Computed values

HSE06@PBE predicts that a (010)-oriented film of InGaAlAs<sub>3</sub> (~10 Å thick ({100} of the parent tetragonal lattice), outermost As replaced by P) has a theoretical minimum vertical band gap of 1.576 eV. GGA-PBE gives Sc<sub>3</sub>GaN<sub>4</sub> in I4/mmm a theoretical minimum vertical band gap of 0.594 eV. GGA-PBEsol gives a (001)-oriented α-cristobalite GeO<sub>2</sub> surface (film 10.8 angstroms in thickness) a theoretical minimum vertical band gap of 2.143 eV. Experimentally, bulk GeO2 (rutile, P42/mnm) has a band gap of 4.68 eV (10 K, optical absorption). B3LYP gives a (11-20)-oriented InN surface (film 9.0 angstroms in thickness) a theoretical minimum vertical band gap of 1.453 eV. In the lab, bulk InN (P63mc) shows a band gap of 0.7 eV (300 K, direct). RPBE predicts that the (11-20) surface of ScCuTe2 in P3m1 (6.4 Å film) has a theoretical minimum vertical band gap of 0.685 eV. HSE gives Al<sub>2</sub>TeSe in R3m a theoretical minimum vertical band gap of 2.032 eV. PBE0@PBE predicts that keatite (SiO<sub>2</sub>) has a theoretical minimum vertical band gap of 8.322 eV. In experiments on SiO2 (P42/mnm), the optical gap is 8.75 eV (single crystal, 290 K, optical absorption threshold). HSE06@PBE gives a (010)-oriented AlGa<sub>2</sub>As<sub>3</sub> surface in Cmc2<sub>1</sub> (film 10.4 angstroms in thickness) a theoretical minimum vertical band gap of 2.011 eV. GGA-PBEsol predicts that a (001)-oriented BaMoS<sub>4</sub> surface in I4<sub>1</sub>/a (film 12.2 angstroms in thickness) has a theoretical minimum vertical band gap of 1.133 eV. HSE predicts that Zn<sub>5</sub>S<sub>4</sub>Te in I-4m2 has a theoretical minimum vertical band gap of 2.257 eV. GLLB-SC gives ScAlN<sub>2</sub> in I4<sub>1</sub>/amd a theoretical minimum vertical band gap of 2.705 eV. LDA predicts that a two-dimensional (2D) nanosheet of W<sub>2</sub>Se<sub>3</sub>S in Cm (thickness of 2 layers) has a theoretical minimum vertical band gap of 1.544 eV. HSE06@PBE gives a (110)-oriented chalcopyrite BeSiAs<sub>2</sub> surface in I-42d (film 3.8 angstroms in thickness) a theoretical minimum vertical band gap of 2.163 eV. GGA-PBE predicts that LiScTe<sub>2</sub> in R3m has a theoretical minimum vertical band gap of 1.840 eV. HSE06@PBE predicts that monoclinic InSe has a theoretical minimum vertical band gap of 1.588 eV. Experiment gives InSe (rhombohedral, R3m) a smallest direct gap of 1.35 eV. r²SCAN predicts that SnHfO3 in R-3 has a theoretical minimum vertical band gap of 3.596 eV. HSE predicts that a (110)-oriented film of AlN (approx. thickness 11 Å, B instead of the outermost Al) has a theoretical minimum vertical band gap of 2.684 eV. HSE gives KSnAs in P6<sub>3</sub>mc a theoretical minimum vertical band gap of 0.882 eV. HSE03 gives a two-dimensional (2D) nanosheet of WSeTe in P6<sub>3</sub>mc (thickness of 2 layers) (remark: doubtful: the step to a band edge, which was taken from another method's bands, may not hold here) a theoretical minimum vertical band gap of 0.990 eV. HSEsol gives a (010)-oriented TaVO<sub>5</sub> surface in P2<sub>1</sub>/m (film 3.7 angstroms in thickness) a theoretical minimum vertical band gap of 3.445 eV. HSE03 predicts that bronze-phase TiO<sub>2</sub> has a theoretical minimum vertical band gap of 4.193 eV. As measured, TiO2 (anatase, I41/amd) has a smallest direct gap of 3.98 eV (experiment quoted from earlier work). HSE06@PBE gives a (010)-oriented film of ZrO<sub>2</sub> (approx. thickness 8 Å, Sn instead of the outermost Zr) a theoretical minimum vertical band gap of 3.324 eV. LDA (VWN) gives a sheet of BiSbSeTe2 in R3m (2 layers) a theoretical minimum vertical band gap of 0.469 eV. GGA-PBE predicts that 2H-SiGe has a theoretical minimum vertical band gap of 0.373 eV.